Computed values

Compound, Space group, Case, Method, Remark, Result, experiment
AlGaLi₂O₄, I-4, -, LDA, -, atomic volume 10 Å3/atom, -
At₂Hg, P4₂/nmc, -, rVV10, -, elastic stiffness coefficient c44 7.97 GPa; ν_H 0.363, -
Cu₃S₄Zr, P-43m, using the TiCu₃S₄ cell parameters, HSE06, "doubtful: the average over energy may be far from the value at the Fermi level itself, and can even change the other way", N(E) within ~0.2 eV of E_F 0.925 states/eV per atom, -
LaPt₂ScZn, I-4m2, using the SrScPt₂Zn cell parameters, r2SCAN, -, N(E) within ~0.2 eV of E_F 0.719 states/eV per atom; direction-averaged Drude plasma frequency 3.866 eV; intraband plasma frequency ω_p (E ∥ ab) 4.021 eV; ω_p ∥ c 3.537 eV; direction-averaged resistivity scaling figure of merit (ρ_0λ) 13.97 10⁻¹⁶ Ω m²; (ρλ)_ab 12.70 10⁻¹⁶ Ω m², -
CrF₆Pb, R-3m, -, PBEsol+SOC, -, N(E) within ~0.2 eV of E_F 0.771 states/eV per atom; maximum local spin moment 1.921 μ_B; max. abs. orbital moment on a single atom 0.111 μ_B, -
HfLu₂N₃, P-3m1, -, HSE06, -, K_0 218 GPa, -
Ti2TaAl, Fm-3m, -, PBEsol, -, intrinsic resistivity at 300 K 40 uOhm cm, -
AuCsMgTe₂, Cmme, -, TASK, -, calculated bandgap 3.4 eV, -
AgLiS, F-43m, -, MACE-MPA-0 (machine-learned potential), without LO-TO splitting, highest phonon wavenumber at q = 0 (without LO–TO splitting) 223 1/cm, -
HgTa₅, P4/mmm, -, r2SCAN, -, volumetric mass density 16.50 g/cm³; mean NN distance 2.812 Å; unit cell dimension a 2.812 Å; cell length c 14.07 Å; ⟨d⟩ from the Ta site to its 12 NNs 2.987 Å, -
Ba2CdSbO6, Fm-3m, -, r2SCAN+D3(BJ), -, N(E) within ~0.2 eV of E_F 0.917 states/eV per atom, -
In3BAs3Sb, Pmm2, -, HSE06, -, calculated bandgap 0.0 eV, -
MgHfAs2, C2/m, -, r2SCAN, -, atomic volume 21 Å3/atom, -
CaInPdRu, F-43m, -, PBEsol, -, atomic volume 18 Å3/atom, -
HfPt₈, I4/mmm, -, PBEsol, -, elastic stiffness coefficient c33 361.6 GPa; elastic stiffness coefficient c44 124.0 GPa; ν_H 0.339; v_L (polycrystal) 4.385 km/s; polycrystalline transverse sound velocity 2.163 km/s; Debye temperature from elastic constants 290.8 K, -
Al₃InN₄, Amm2, -1.6% uniaxial deformation along [100], PBEsol+SOC, -, calculated bandgap 1.8 eV, -
ZnGeN2, R-3m, -, PBEsol, -, reciprocal of the direction-averaged inverse hole effective mass 0.621 mₑ; G_VRH 100.5 GPa; Hill Young's modulus E_H 260.9 GPa; elastic stiffness coefficient c11 443.9 GPa; elastic stiffness coefficient c12 127.0 GPa, -
CdCl₆Nb₂, C2/m, -, rVV10, -, volumetric mass density 4.171 g/cm³; mean NN distance 2.573 Å; unit cell dimension a 14.31 Å; lattice parameter b 3.390 Å; cell length c 8.597 Å; conventional-cell β 102.7 deg, -
Al₂In, Pmmn, -, PBEsol, -, lowest Γ-point phonon frequency excluding acoustic modes (imaginary reported as negative) 32.10 1/cm; electron-phonon mass enhancement parameter λ 0.822; electronic mean free path at T = 300 K 8.210 nm, -
Hg4STe3, Amm2, -, r2SCAN, -, volumetric mass density 7.649 g/cm³; unit cell dimension a 4.540 Å; lattice parameter b 9.101 Å; ⟨d⟩ from the Hg site to its 4 NNs 2.782 Å, -
ILiO₆Sr₂, R-3, -, LDA, -, heat of formation -2.2 eV per atom, -
OTa, R-3m, -, r2SCAN, -, lowest Γ-point phonon frequency excluding acoustic modes (imaginary reported as negative) 190.2 1/cm, -
F₂OSe, P2₁/m, -, PET-OMat-S+D3(BJ) (machine-learned potential), -, atomic volume 17 Å3/atom, F2OSe (Pca21): volume = 16.44 Å³/atom (diffraction)
La₂Rh, R-3m, -, HSE06, -, K_0 28 GPa, -